First-principles data

Crystal  Space group  Method  Remark  Result  measured
Ni5GeO4(BO3)2  No. 26  r²SCAN+DMFT at 600 K, paramagnetic  -  largest instantaneous local magnetic moment along one axis from DMFT 1.92 μ_B; maximum persistent local moment μ_loc (one Cartesian component, paramagnetic DMFT) 1.89 μ_B; Eg (DMFT, paramagnetic) 2.5 eV  -
HoVO3  Pnma  r²SCAN+DMFT at 600 K, paramagnetic  4f moments left out  largest instantaneous local magnetic moment along one axis from DMFT 2.11 μ_B; maximum persistent local moment μ_loc (one Cartesian component, paramagnetic DMFT) 1.91 μ_B  -
Zn2Mn3O8  No. 186  PBEsol+DMFT at 600 K, paramagnetic  -  largest instantaneous local magnetic moment along one axis from DMFT 3.15 μ_B; maximum persistent local moment μ_loc (one Cartesian component, paramagnetic DMFT) 2.95 μ_B; Eg (DMFT, paramagnetic) 1.87 eV  -
Cu2CoTeO6  No. 24  r²SCAN+DMFT at 600 K, paramagnetic  -  largest instantaneous local magnetic moment along one axis from DMFT 2.88 μ_B; maximum persistent local moment μ_loc (one Cartesian component, paramagnetic DMFT) 2.85 μ_B; Eg (DMFT, paramagnetic) 2.91 eV  -
SrPbMnS4  No. 43  PBEsol+DMFT at 600 K, paramagnetic  -  largest instantaneous local magnetic moment along one axis from DMFT 4.74 μ_B; maximum persistent local moment μ_loc (one Cartesian component, paramagnetic DMFT) 4.71 μ_B; Eg (DMFT, paramagnetic) 1.31 eV  -
LuV2O6  No. 2  r²SCAN+DMFT at 600 K, paramagnetic  -  largest instantaneous local magnetic moment along one axis from DMFT 1.58 μ_B; maximum persistent local moment μ_loc (one Cartesian component, paramagnetic DMFT) 0.97 μ_B  -
Cu5O2(AsO4)2  P-1  PBEsol+DMFT at 600 K, paramagnetic  -  largest instantaneous local magnetic moment along one axis from DMFT 0.95 μ_B; maximum persistent local moment μ_loc (one Cartesian component, paramagnetic DMFT) 0.90 μ_B  -
Ba2Ru2O7  No. 46  PBEsol+DMFT at 600 K, paramagnetic  -  largest instantaneous local magnetic moment along one axis from DMFT 2.60 μ_B; maximum persistent local moment μ_loc (one Cartesian component, paramagnetic DMFT) 2.24 μ_B; Eg (DMFT, paramagnetic) 0.0 eV  -
MnF3  C2/c  PBEsol+DMFT at 600 K, paramagnetic  -  largest instantaneous local magnetic moment along one axis from DMFT 3.97 μ_B; maximum persistent local moment μ_loc (one Cartesian component, paramagnetic DMFT) 3.92 μ_B; Eg (DMFT, paramagnetic) 2.7 eV  -
iron(II) pyroborate (Fe2B2O5)  No. 2  PBEsol+DMFT at 600 K, paramagnetic  -  largest instantaneous local magnetic moment along one axis from DMFT 3.89 μ_B; maximum persistent local moment μ_loc (one Cartesian component, paramagnetic DMFT) 3.88 μ_B; Eg (DMFT, paramagnetic) 3.8 eV  band gap = 3.6 eV (absorption edge from diffuse reflectance)
BIT (Bi4Ti3O12)  No. 9  PBEsol+DMFT at 600 K, paramagnetic  -  largest instantaneous local magnetic moment along one axis from DMFT 1.19 μ_B; maximum persistent local moment μ_loc (one Cartesian component, paramagnetic DMFT) 0.04 μ_B  -
Fe2O2(TeO3)  P21/c  PBEsol+DMFT at 600 K, paramagnetic  -  largest instantaneous local magnetic moment along one axis from DMFT 4.74 μ_B; maximum persistent local moment μ_loc (one Cartesian component, paramagnetic DMFT) 4.71 μ_B; Eg (DMFT, paramagnetic) 3.3 eV  -
wolframite-type MnMoO4  P2/c  r²SCAN+DMFT at 600 K, paramagnetic  -  largest instantaneous local magnetic moment along one axis from DMFT 4.78 μ_B; maximum persistent local moment μ_loc (one Cartesian component, paramagnetic DMFT) 4.75 μ_B; Eg (DMFT, paramagnetic) 1.71 eV  -
ilmenite-type manganese metagermanate  -  PBEsol+DMFT at 600 K, paramagnetic  -  largest instantaneous local magnetic moment along one axis from DMFT 4.87 μ_B; maximum persistent local moment μ_loc (one Cartesian component, paramagnetic DMFT) 4.85 μ_B; Eg (DMFT, paramagnetic) 3.81 eV  -
sodium tetratitanate (Na2Ti4O9)  No. 12  r²SCAN+DMFT at 600 K, paramagnetic  -  largest instantaneous local magnetic moment along one axis from DMFT 1.18 μ_B; maximum persistent local moment μ_loc (one Cartesian component, paramagnetic DMFT) 0.04 μ_B  -
Ba3Mn2RuO9  No. 160  PBEsol+DMFT at 600 K, paramagnetic  -  largest instantaneous local magnetic moment along one axis from DMFT 3.10 μ_B; maximum persistent local moment μ_loc (one Cartesian component, paramagnetic DMFT) 2.88 μ_B; Eg (DMFT, paramagnetic) 0.29 eV  -
honeycomb-ordered Na3Ni2SbO6  -  r²SCAN+DMFT at 600 K, paramagnetic  -  largest instantaneous local magnetic moment along one axis from DMFT 1.92 μ_B; maximum persistent local moment μ_loc (one Cartesian component, paramagnetic DMFT) 1.89 μ_B; Eg (DMFT, paramagnetic) 4.0 eV  -
NaDyTi2O6  No. 31  r²SCAN+DMFT at 600 K, paramagnetic  4f moments left out  largest instantaneous local magnetic moment along one axis from DMFT 1.14 μ_B; maximum persistent local moment μ_loc (one Cartesian component, paramagnetic DMFT) 0.00 μ_B  -
Sr3Ru2O7  I4/mmm  r²SCAN+DMFT at 600 K, paramagnetic  -  largest instantaneous local magnetic moment along one axis from DMFT 1.82 μ_B; maximum persistent local moment μ_loc (one Cartesian component, paramagnetic DMFT) 1.17 μ_B; DMFT gap in the paramagnetic phase 0.0 eV  -
nickel(II) orthosilicate (Ni2SiO4)  No. 227  PBEsol+DMFT at 600 K, paramagnetic  -  largest instantaneous local magnetic moment along one axis from DMFT 1.91 μ_B; maximum persistent local moment μ_loc (one Cartesian component, paramagnetic DMFT) 1.88 μ_B; Eg (DMFT, paramagnetic) 5.6 eV  -
beta′-lithium nickel phosphate  -  r²SCAN+DMFT at 600 K, paramagnetic  -  largest instantaneous local magnetic moment along one axis from DMFT 1.92 μ_B; maximum persistent local moment μ_loc (one Cartesian component, paramagnetic DMFT) 1.90 μ_B; Eg (DMFT, paramagnetic) 5.65 eV  LiNiPO4 (Pnma): optical gap = 5.1 eV (powder, main absorption edge in diffuse reflectance)
Gd3CuO6  P-1  PBEsol+DMFT at 600 K, paramagnetic  -  largest instantaneous local magnetic moment along one axis from DMFT 0.80 μ_B; maximum persistent local moment μ_loc (one Cartesian component, paramagnetic DMFT) 0.02 μ_B; Eg (DMFT, paramagnetic) 1.26 eV  -
NiSeO4  Cmcm  PBEsol+DMFT at 600 K, paramagnetic  -  largest instantaneous local magnetic moment along one axis from DMFT 1.91 μ_B; maximum persistent local moment μ_loc (one Cartesian component, paramagnetic DMFT) 1.88 μ_B; Eg (DMFT, paramagnetic) 3.9 eV  -
CaCu3Ni4O12  No. 204  r²SCAN+DMFT at 600 K, paramagnetic  -  largest instantaneous local magnetic moment along one axis from DMFT 1.26 μ_B; maximum persistent local moment μ_loc (one Cartesian component, paramagnetic DMFT) 0.35 μ_B; DMFT gap in the paramagnetic phase 0.0 eV  -
Sr2Mn2O5  No. 55  PBEsol+DMFT at 600 K, paramagnetic  -  largest instantaneous local magnetic moment along one axis from DMFT 3.95 μ_B; maximum persistent local moment μ_loc (one Cartesian component, paramagnetic DMFT) 3.85 μ_B; Eg (DMFT, paramagnetic) 1.37 eV  -
SmVO3  No. 62  PBEsol+DMFT at 600 K, paramagnetic  4f moments left out; 4f levels left out  largest instantaneous local magnetic moment along one axis from DMFT 2.13 μ_B; maximum persistent local moment μ_loc (one Cartesian component, paramagnetic DMFT) 1.91 μ_B; Eg (DMFT, paramagnetic) 0.83 eV  -
AlCrF5  No. 71  r²SCAN+DMFT at 600 K, paramagnetic  -  largest instantaneous local magnetic moment along one axis from DMFT 3.96 μ_B; maximum persistent local moment μ_loc (one Cartesian component, paramagnetic DMFT) 3.95 μ_B; Eg (DMFT, paramagnetic) 3.27 eV  -